First-principles data

Within PET-OMat-S (machine-learned potential), CdZn2S2Te [P3m1, no. 156] (biaxially strained by +0.5% in the (11-20) plane) is found to have a strain energy of 0.365 meV atom⁻¹ and a mean in-plane stress (negative in compression) of 0.463 GPa.
Within rev-vdW-DF2, ZnCl2 [R-3m] is found to have a calculated minimum vertical band gap of 4.145 eV.
Within WC, Hf3TiO8 [P-4m2, no. 115] is found to have an effective mass of electrons of 1.19 m0.
CsLiClBr [R3m, no. 160] (P = 1.5 GPa) was studied in PET-OMat-S+D3(BJ) (machine-learned potential), where its mean atomic volume equals 27 Å³/atom.
Fe2Ni [Cmme, no. 67] was studied in DFT (PBEsol), where its a-axis length equals 2.860 Å, its cell parameter along the b axis equals 3.888 Å, its lattice constant c equals 11.70 Å, its D_calc equals 8.700 g/cc and its mean distance to the closest neighbouring atom equals 2.400 Å.
A 2D sheet of GaSbSe3 (fixed InSbSe3 cell) was studied in DFT (PBEsol), where its mean density of states in a window of roughly ±0.2 eV centred on EF equals 0.324 states/eV per atom.
TeMoO6 [P4/mbm, no. 127] (P = 20 GPa) was studied in r2SCAN meta-GGA (remark: doubtful), where its hole effective mass (harmonic mean over directions) equals 1.987 m0.
vacancy-ordered double perovskite Rb2TeCl6 (under biaxial strain of -3.6% in the (001) plane, other dimensions fixed) was studied in DFT (PBE), where its mean distance to the closest neighbouring atom equals 2.785 Å, its minimum first-shell coordination distance d_min of Te equals 2.551 Å and its distance from tellurium to the furthest atom in its first coordination sphere equals 2.564 Å.
NbNF [Cmmm, no. 65] was studied in MACE-MPA-0 (machine-learned potential), where its bulk modulus K equals 126 GPa.
Cd5SeTe4 [I-4, no. 82] (+3% axial strain in the [110] direction) was studied in DFT (PBEsol), where its hole effective mass (harmonic mean over directions) equals 0.132 m0, its strain energy equals 2.995 meV atom⁻¹ and its σ (uniaxial, tension positive) equals 1.036 GPa.
A 2D sheet of AgBiCl4 was studied in RPBE+D3, where its ionization potential equals 6.6 eV.
Within DFT (PBE), W2Al [P42/mnm] (+1% biaxial strain in the (110) plane) is found to have an a-axis length of 9.616 Å, a lattice constant c of 5.064 Å, a D_calc of 14.00 g/cc, a mean distance to the closest neighbouring atom of 2.578 Å, a minimum first-shell coordination distance d_min of W of 2.516 Å and a distance from tungsten to the furthest atom in its first coordination sphere of 3.200 Å.
Within DFT (PBEsol), Ba4GaTaO8 [C2/m, no. 12] (+1.2% axial strain in the [100] direction) (remark: doubtful) is found to have an effective mass of electrons of 1.50 m0.
CdCu3O4 [Pm-3m] was studied in DFT (PBEsol) (remark: without LO-TO splitting), where its highest optical phonon frequency at Γ equals 590 cm⁻¹.
AgHf2Sb3 [P-4m2, no. 115] was studied in DFT (PBEsol), where its single-crystal elastic constant C33 equals 170.8 GPa and its single-crystal elastic constant C44 equals 35.56 GPa.
CoP4 [Immm] was studied in DFT (PBE), where its mean atomic volume equals 16 Å³/atom.
Pb2Ge5Si5 [P3m1, no. 156] (biaxially strained by -1.6% in the (0001) plane) was studied in r2SCAN meta-GGA, where its mean density of states in a window of roughly ±0.4 eV centred on EF equals 0.107 states/eV per atom, its strain energy equals 6.024 meV atom⁻¹ and its mean in-plane stress (negative in compression) equals -2.390 GPa.
BaFe2PAs [I4mm, no. 107] (biaxially strained by -1.5% in the (110) plane) was studied in SCAN, where its mean atomic volume equals 18 Å³/atom.
Within DFT (PBEsol), CaMgS2 [P4/mmm, no. 123] is found to have an effective mass of electrons of 0.33 m0.
Within DFT (PBE), a 2D sheet of NbSeS is found to have a mean distance to the closest neighbouring atom of 2.522 Å, a thickness between the outermost atoms of 3.483 Å, an a-axis length of 5.889 Å and a ⟨dNN⟩ (Nb site, 6-fold coordination) of 2.548 Å.
Within DFT (PBEsol), FeB [Pnma, no. 62] (biaxially strained by +2% in the (010) plane) (remark: doubtful) is found to have a strain energy of 7.682 meV atom⁻¹.
Within r2SCAN+rVV10, Fe2CoPd [P4/mmm, no. 123] (remark: doubtful) is found to have an average electron speed at the Fermi level of 3.981 10⁵ m/s.
As measured, HfIr3 (Pm-3m) has a volume of 15.23 Å³/atom (diffraction). Within SCAN, L12 HfIr3 is found to have a mean atomic volume of 15 Å³/atom.
Within GLLB-SC, Ga3P2As [Cc] (-2% biaxial strain in the (001) plane) is found to have a hole effective mass (harmonic mean over directions) of 0.220 m0.
Within r2SCAN meta-GGA, CaCu5-type YCu5 [P6/mmm] (-1.5% biaxial strain in the (0001) plane) (remark: doubtful: the average over energy may be far from the value at the Fermi level itself, and can even change the other way) is found to have a mean density of states in a window of roughly ±0.2 eV centred on EF of 0.496 states/eV per atom.
matlockite-type SrFBr [P4/nmm] was studied in SevenNet-0 (machine-learned potential), where its mean atomic volume equals 23 Å³/atom.
In2PAs [P3m1] (P3m1 order with 33% unlike pairs) was studied in GFN1-xTB (tight binding), where its E_rel (reference: P3m1 ordering, 17% unlike pairs) equals -2.574 meV atom⁻¹.
Within DFT (PBEsol), ScNbC2 [R-3m, no. 166] (biaxially strained by -1% in the (0001) plane) is found to have an εzz (z normal to the (0001) plane) of 0.617 %.
InGaO3 II (P = 1.5 GPa) was studied in DFT (PBEsol), where its static dielectric constant κ equals 12.
Within GFN1-xTB (tight binding), Ge5C7 [P3m1, no. 156] is found to have a mean atomic volume of 12 Å³/atom.
NiZnSn2 [P-3m1] (-2% biaxial strain in the (0001) plane) was studied in r2SCAN meta-GGA, where its density of states at the Fermi energy equals 0.380 states/eV per atom, its average electron speed at the Fermi level equals 9.127 10⁵ m/s and its mean in-plane stress (negative in compression) equals -3.758 GPa.
Within MACE-MPA-0 (machine-learned potential), MgZnO2 [R3m] (+0.5% biaxial strain in the (0001) plane) is found to have a strain energy of 0.462 meV atom⁻¹ and a mean in-plane stress (negative in compression) of 1.199 GPa.